{"compound": "ThReB4", "space_group": "Cmmm", "system": "(010) surface, 9.5 Å film", "method": "DFT-PBEsol", "surface energy σ [J m⁻²]": 2.59}
{"compound": "(11-20)-oriented ZrSiC2 surface", "space_group": "No. 186", "system": "8.4 Å film", "method": "DFT-PBE", "ionization energy [eV]": 3.28}
{"compound": "Co2Pd", "system": "film with its surfaces parallel to the (001) planes, about 12 Å thick ({110} on the underlying cubic axes), with Ni for the outermost Co", "method": "DFT-PBE", "net magnetic moment μ [Bohr magnetons per atom]": 1.06}
{"compound": "2H-TaS2", "space_group": "No. 194", "system": "two-dimensional crystal, 3 layers", "method": "DFT (LDA)", "work function φ [eV]": 6.21, "measured": "TaS2 (P63/mmc): work function 5.6 eV"}